First-principles data

Task: estimate the GFN1-xTB (tight binding) result for Be2SeTe (space group I-42d).
Answer: lowest optical-branch frequency at the BZ center (negative for an imaginary mode) 136.6 cm⁻¹

Task: estimate the HSE06 result for CaAl2Si2-type BaCd2As2.
Answer: theoretical lowest direct band-gap energy E_dir 0.946 eV
When it is measured, the band gap is 0.73 eV (powder, photoluminescence).

Task: estimate the r2SCAN+rVV10 result for GaAsSiS (space group P3m1).
Answer: conduction-band effective mass 0.48 m_0

Q: What does PBEsol give for LuTaO4 (space group Cmc21)?
A: The harmonic mean of the directional hole effective masses is 1.867 m_0, the G_VRH is 64.97 GPa, the Young's modulus (Voigt–Reuss–Hill average) is 162.2 GPa, the ν_H is 0.248 and the longitudinal wave speed c_L in a polycrystal is 4.651 km/s.

Q: What does HSEsol give for K2LiAs (space group R3m) (remark: without LO-TO splitting)?
A: The top zone-centre optical mode is 286 cm⁻¹.

Task: estimate the LDA result for GeSb2S2Te2 (space group R3m) (remark: without LO-TO splitting).
Answer: top zone-centre optical mode 246 cm⁻¹

Task: estimate the LAK result for AlGe2Sb (space group I-42d) (+1.6% biaxial strain in the (001) plane).
Answer: volume 28 Å³ per atom

Task: estimate the r²SCAN result for WP (space group I41md).
Answer: lowest optical-branch frequency at the BZ center (negative for an imaginary mode) 114.3 cm⁻¹, 300 K lattice-scattering resistivity in the basal plane 29.18 μΩ·cm, phonon contribution to the c-axis resistivity at 300 K 24.13 μΩ·cm, electron-phonon coupling strength λ 0.668 and electronic MFP λ_e (T = 300 K) 4.491 nm
In the lab, WP (Pnma) shows an electron–phonon coupling constant of 0.453 (single crystal, by McMillan's formula, McMillan formula). In the lab, WP (orthorhombic MnP-type (B31), Pnma) shows a resistivity of 40 μΩ cm (single crystal, 295 K, four-probe resistivity).

Task: estimate the r²SCAN result for PbSnO3 (space group R3m) (remark: doubtful: two programs disagree under PBEsol).
Answer: static dielectric constant ε_0 52
Experimentally, PbSnO3 (phase not stated) has a static permittivity of 12 (ceramic, 293 K, at 1 MHz, high dielectric loss).

Q: What does PBEsol on HSE06 bands+SOC give for Ga3AlSb4 (space group P-43m)?
A: The electron mobility averaged over all directions at 300 K is 4205 cm²/Vs and the directionally averaged hole mobility at 300 K is 790.1 cm²/Vs.

Task: estimate the HSE06 result for Ba2Ga3Si (space group P-6m2).
Answer: formation enthalpy -0.5 eV per atom

Task: estimate the HSEsol result for SrCuIn3 (space group I4mm).
Answer: N(E) within ~0.2 eV of E_F 0.348 states/eV per atom

Task: estimate the PBEsol result for ZnSnN2 (space group I-42d) (on the lattice of ZnTiN2).
Answer: theoretical lowest direct band-gap energy E_dir 0.318 eV

Task: estimate the rVV10 result for BiInSb2S6 (space group Cm) (at 8 GPa).
Answer: volume 22 Å³ per atom

Q: What does r²SCAN give for Cs2Rb2I3Br (space group Cm)?
A: The static dielectric constant ε_0 is 5.

Q: What does r2SCAN+SOC give for SrMg2Pt (space group R3m)?
A: The formation enthalpy is -0.5 eV per atom.